Crystal & Space group & Case & Functional & Remark & Result & expt. \\
\hline
trigonal HfZrS$_3$Se & No. 156 & - & GW (G₀W₀@PBE) & - & theoretical band gap 1.02 eV & - \\
orthorhombic manganese distannide (MnSn$_2$) & No. 70 & - & MACE-MPA-0 (machine-learned potential) & not the ground state & mean atomic volume 20.3 A^3/atom & MnSn2 (I4/mcm): volume 20.13 Å³/atom (diffraction) \\
PaCl4 & I41/amd & - & GGA-PBEsol & - & crystallographic density D$_x$ 4.814 g/cm3; average nearest-neighbor distance 2.659 Å; a-axis length 8.295 Å; lattice parameter c 7.477 Å; d$_{avg}$ (Cl site to first-shell neighbours) 2.659 Å & density 4.72 g/cm³ (tetragonal), a = 8.377, c = 7.481 Å (diffraction) \\
CdZn6O7 & C2/m & - & GGA-PBE & - & mean atomic volume 10.7 A^3/atom & - \\
BiGaS$_3$ & - & 2D slab & revPBE & - & CBM depth below vacuum 4.30 eV & - \\
PbBaZr2O6 & P4/mmm & -2% uniaxial strain along [100] & PET-MAD-S 1.6 (machine-learned potential) & - & mean atomic volume 14.4 A^3/atom & - \\
hexagonal La$_5$Bi$_3$ & No. 193 & - & SCAN & - & theoretical band gap 0.00 eV & - \\
tetragonal LaNi$_2$Ge$_2$ & No. 139 & - & PET-OMat-S (machine-learned potential) & - & mean atomic volume 17.5 A^3/atom & - \\
cubic TiTaRuCu & No. 216 & - & MACE-MPA-0 (machine-learned potential) & - & elastic tensor component C$_{11}$ 177.3 GPa; elastic tensor component C$_{12}$ 188.6 GPa; elastic tensor component C$_{44}$ 58.38 GPa & - \\
hexagonal Ti$_4$InAlC$_2$ & No. 187 & (0001)-plane biaxial strain: +3% & GGA-PBE & - & DOS within ~0.2 eV of E$_F$ 0.335 states/eV per atom; ΔE vs. the undeformed cell 25.43 meV/atom; average in-plane stress (σ$_{xx}$ + σ$_{yy}$)/2 (tensile > 0) 8.883 GPa & - \\
hexagonal Mn$_2$SeTe & No. 187 & - & optB88-vdW & - & maximum spin magnetic moment on a single atom 3.933 μB & - \\
monoclinic Ti$_3$VO$_8$ & No. 8 & - & GGA-PBE & - & ΔH$_f$ -2.84 eV atom⁻¹ & - \\
rhombohedral SiSn & No. 160 & sheared by +5.4% between the [1$\bar{1}$00] and [11$\bar{2}$0] axes & GFN1-xTB (tight binding) & - & ΔE vs. the undeformed cell 4.863 meV/atom; shear stress σ$_s$ 1.130 GPa & - \\
CuPt-ordered GaAlAs$_2$ & - & +1.5% uniaxial deformation along [0001], cell otherwise fixed & GGA-PBEsol & - & average nearest-neighbor distance 2.471 Å; shortest bond length from As to its first coordination sphere 2.468 Å; longest As–neighbour distance in the first coordination sphere 2.489 Å & - \\
trigonal SrAl$_2$Si$_2$ & No. 164 & - & PET-OMat-S (machine-learned potential) & - & ΔH$_f$ -0.28 eV atom⁻¹ & - \\
La3YO6 & P3m1 & +1% biaxial strain in the (0001) plane & r²SCAN & - & effective mass of electrons 1.18 m_e & - \\
cubic cadmium telluride & - & (001)-plane biaxial strain: -1% & WC & - & theoretical direct band gap 0.613 eV & unstrained CdTe (zincblende, F-43m): band gap 1.56 eV (300 K) \\
hexagonal NbSTe & No. 187 & sheared by +3.6% between the [1$\bar{1}$00] and [0001] axes & PBE+D3(BJ) & - & DOS within ~0.2 eV of E$_F$ 1.148 states/eV per atom; ΔE vs. the undeformed cell 1.016 meV/atom; shear stress σ$_s$ 0.387 GPa & - \\
trigonal Hg$_4$Se$_3$Te & No. 156 & - & SevenNet-l3i5 (machine-learned potential) & - & B$_0$ 39 GPa & - \\
orthorhombic Li$_3$Mg$_3$Ag$_2$ & No. 38 & - & GGA-PBEsol & - & a-axis length 4.808 Å; unit cell dimension b 5.897 Å; lattice parameter c 10.17 Å; crystallographic density D$_x$ 3.565 g/cm3; average nearest-neighbor distance 2.854 Å; shortest bond length from Mg to its first coordination sphere 2.811 Å & - \\
TaNbP2 & Imm2 & - & GGA-PBEsol & - & DOS within ~0.2 eV of E$_F$ 0.183 states/eV per atom; mean magnitude of the group velocity on the Fermi surface 3.609 10⁵ m/s & - \\
tetragonal PdAgCu$_2$ & No. 123 & (001)-plane biaxial strain: -0.75% & SevenNet-0 (machine-learned potential) & - & ΔE vs. the undeformed cell 0.361 meV/atom; average in-plane stress (σ$_{xx}$ + σ$_{yy}$)/2 (tensile > 0) -0.553 GPa & - \\
rhombohedral manganese metasilicate (MnSiO$_3$) & No. 148 & - & HSE & - & net spin moment 0.00 μB/atom & - \\
monoclinic Pd$_3$Ni$_3$GeSi$_2$ & No. 6 & - & GGA-PBEsol & - & shortest bond length from Ni to its first coordination sphere 2.277 Å; longest Ni–neighbour distance in the first coordination sphere 2.829 Å & - \\
KAuO2 & Cmcm & - & GGA-PBEsol & - & crystallographic density D$_x$ 5.834 g/cm3; average nearest-neighbor distance 2.161 Å; a-axis length 4.304 Å; unit cell dimension b 11.84 Å; lattice parameter c 5.992 Å; mean K-site bond distance (CN = 9) 2.957 Å & KAuO2 (Pmmm): density 7.06 g/cm³ (X-ray powder diffraction) \\
hexagonal LaOs$_3$Sn$_2$ & No. 191 & - & r2SCAN+rVV10 & - & DOS within ~0.2 eV of E$_F$ 1.012 states/eV per atom & - \\
monoclinic Al$_5$InAsSb$_5$ & No. 8 & - & PET-OMAD-S (machine-learned potential) & - & mean atomic volume 28.8 A^3/atom & - \\
Mn2Co3Ni3 & P-4m2 & -1% uniaxial strain along [001] & GGA-PBEsol & - & net spin moment 1.18 μB/atom & - \\
monoclinic HfZr$_3$N$_4$ & No. 12 & - & GGA-PBEsol & - & ΔH$_f$ -1.98 eV atom⁻¹ & - \\
FeSi-type ruthenium monosilicide & - & - & LDA & without LO-TO splitting & top zone-centre optical mode 451 cm⁻¹ & - \\
monoclinic Mg$_3$ZnS$_4$ & No. 12 & (010)-plane biaxial strain: +1.2% & r²SCAN & - & directionally averaged hole effective mass (harmonic mean) 0.706 m_e; ΔE vs. the undeformed cell 2.628 meV/atom; average in-plane stress (σ$_{xx}$ + σ$_{yy}$)/2 (tensile > 0) 2.072 GPa & - \\
Bi2SSeTe & R3m, #160 & - & LDA & - & theoretical band gap 0.21 eV & - \\